{"compound": "Ni5B2", "space_group": "No. 15", "system": "S(i)", "method": "DFT-r2SCAN", "change in the cell's net magnetic moment due to a single sulfur interstitial [Bohr magnetons]": 0.00}
{"compound": "ZrTa2N", "space_group": "No. 129", "method": "DFT-r2SCAN", "modulus of rigidity [GPa]": 82, "tensile modulus [GPa]": 219}
{"compound": "filled beta-Mn-type Mo3Re2C", "method": "DFT-r2SCAN", "modulus of rigidity [GPa]": 47, "tensile modulus [GPa]": 135}
{"compound": "YbAgS2", "space_group": "I41/amd", "method": "DFT-HSE06", "calculated direct band gap [eV]": 0.14}
{"compound": "LaSbTe", "space_group": "No. 129", "system": "(001) face", "method": "r²SCAN+rVV10", "vacuum work function [eV]": 5.5}
{"compound": "MgPd2Sb", "space_group": "No. 225", "method": "DFT-r2SCAN", "modulus of rigidity [GPa]": 31, "tensile modulus [GPa]": 85}
{"compound": "TiVMo2", "space_group": "No. 225", "method": "DFT-r2SCAN", "mass density [g/cc]": 8.08, "ΔE vs. competing phases [meV atom⁻¹]": 69, "cohesive energy of the solid [eV per atom]": 5.19, "DOS(EF) [per eV per atom]": 1.22}
{"compound": "CaPt5As", "space_group": "P4/mmm", "system": "(001) surface", "method": "the study of adsorption in the RPA (on RPBE's orbitals and structures)", "RPA site-preference energy of CO (top minus best other site) [eV]": 0.76, "RPA site energy difference for adsorbed H (atop minus most favorable other site) [eV]": 0.07}
{"compound": "YCuAs2", "space_group": "No. 129", "system": "no spin", "method": "DFT-r2SCAN", "cell volume per atom [A^3/atom]": 19, "measured": "YCuAs2 (P4/nmm): volume = 18.67 Å³/atom (293 K, diffraction)"}
{"compound": "La2MgCrO6", "space_group": "P-1", "method": "DFT-r2SCAN", "maximum local moment m_max [Bohr magnetons]": 1.62, "saturation magnetisation μ_0M_s [T]": 0.00, "ferromagnetic stabilization energy relative to the lowest competing magnetic order [meV per magnetic atom]": -4}
{"compound": "MgBeO2", "space_group": "No. 33", "method": "DFT-r2SCAN", "calculated band-gap energy [eV]": 5.6}
{"compound": "vacancy-ordered double perovskite Cs2HfBr6", "space_group": "Fm-3m", "method": "DFT-r2SCAN", "net spin moment [Bohr magnetons per atom]": 0.0}
{"compound": "SnSe3", "space_group": "P21/m", "system": "(101) surface", "method": "r²SCAN+rVV10", "surface energy σ [J/m2]": 0.2}
{"compound": "CaAl4", "space_group": "I4/mmm", "system": "(110) surface", "method": "DFT-r2SCAN", "vacuum work function [eV]": 3.9}
{"compound": "AcGaO3", "space_group": "Pm-3m", "method": "r²SCAN+rVV10", "compression modulus [GPa]": 197}
{"compound": "Yb2Zn17", "space_group": "R-3m", "method": "DFT-r2SCAN", "cell volume per atom [A^3/atom]": 16, "measured": "volume = 16.38 Å³/atom (diffraction)"}
{"compound": "SrIn2As2", "space_group": "No. 194", "method": "DFT-HSE06", "calculated direct band gap [eV]": 0.27, "calculated fundamental gap including spin–orbit effects [eV]": 0.25}
{"compound": "BaMg8Zn15S24", "space_group": "No. 1", "method": "r²SCANh", "calculated band-gap energy [eV]": 3.7}
{"compound": "Cd2P2O7", "space_group": "P-1", "method": "G0W0 from r²SCAN", "calculated G₀W₀ quasiparticle band gap [eV]": 5.77}
{"compound": "Sc5Si6", "space_group": "Cmmm", "method": "r²SCAN+rVV10", "modulus of rigidity [GPa]": 71, "tensile modulus [GPa]": 175}
{"compound": "MgBeSi2P4", "space_group": "No. 82", "method": "r²SCAN+rVV10", "mass density [g/cc]": 2.37, "ΔE vs. competing phases [meV atom⁻¹]": 54, "cohesive energy of the solid [eV per atom]": 4.12}
{"compound": "GdZnGe", "space_group": "P63/mmc", "method": "DFT-r2SCAN", "calculated band-gap energy [eV]": 0.0}
{"compound": "K5CuSb2", "space_group": "No. 166", "method": "DFT-r2SCAN", "compression modulus [GPa]": 17}
{"compound": "CuMgInTe3", "space_group": "No. 20", "method": "DFT-HSE06", "calculated direct band gap [eV]": 1.51}